Computed values

FeTeMoO6 (space group #18) was studied in r²SCAN+rVV10 (remark: not the ground state; doubtful), where its electron band mass equals 1.65 mₑ.

Within PBEsol+D3(BJ), SeO2 (selenium dioxide) (space group #141) (remark: doubtful: it includes the strain energy of another functional's geometry) is found to have a formation energy of -0.4 eV atom⁻¹. In the lab, SeO2 (tetragonal, P42/mbc) shows a formation enthalpy of -225.4 kJ/mol (298.15 K).

Within r²SCAN, Ti4Au3 (space group I4/mmm) is found to have a formation energy of -0.4 eV atom⁻¹.

Within HSE06, BaSr3O3 (space group #160) is found to have an atomic volume of 28 Å3/atom.

NiAg2 (space group #12) (at 16 GPa) was studied in HSE06 (remark: doubtful: the cell isn't fully relaxed), where its N(E) within ~0.2 eV of EF equals 0.255 states/eV per atom, its spin polarisation near the Fermi level equals -17.20 % and its maximum spin magnetic moment on a single atom equals 0.944 μ_B.

Within HSE06+D3, C16H10HgN4S4 (space group #5) (-2.4% biaxial strain in the (001) plane) is found to have a maximum distance from S to its first-shell neighbors of 1.720 angstrom.

Within AM05+SOC, CoRuAl (space group #107) is found to have a net spin moment of 0.7 μB per atom.

ordered Sr2AsCl0.5Br0.5 (space group #74) was studied in HSEsol (remark: doubtful: it includes the strain energy of another functional's geometry), where its total energy with respect to the P2/m configuration with 46% unlike-atom pairs equals 44.05 meV atom⁻¹.

high-pressure clinoenstatite (magnesium metasilicate) was studied in GGA-PBEsol, where its atomic volume equals 10 Å3/atom. In experiments on MgSiO3 (Pbca), the volume is 10.42 Å³/atom (diffraction).

Within rev-vdW-DF2, Se (selenium) (space group #20) is found to have a maximum distance from Se to its first-shell neighbors of 2.517 angstrom.

Within LDA, 6R-tantalum disulfide (-4.5% biaxial strain in the (0001) plane, other dimensions held) is found to have a N(E) within ~0.2 eV of EF of 0.523 states/eV per atom.

Ca2GeSe4 (space group #65) was studied in SevenNet-l3i5 (machine-learned potential) (remark: without LO-TO splitting), where its top zone-centre optical mode equals 228 cm-1.

Within AM05, ordered Ga0.4Al0.6N (space group #44) (+6.75% shear strain between [001] and [100]) is found to have a calculated min. direct gap of 2.923 eV. Experimentally, Ga0.4Al0.6N (alloy, wurtzite, P63mc) has a band gap of 4.72 eV (film, 295 K, optical transmission).

Within LAK, CoCuAl2 (space group #139) (-2% uniaxial strain along [110]) is found to have a N(E) within ~0.2 eV of EF of 0.470 states/eV per atom.

UPd4Al (space group #216) was studied in GGA-PBEsol (remark: doubtful: a missing or small moment may come from starting with too little spin, or none), where its formation energy equals -0.3 eV atom⁻¹.

ordered In0.2Ga0.8P0.2As0.8 (space group #160) was studied in PET-OMAD-S (machine-learned potential), where its atomic volume equals 23 Å3/atom.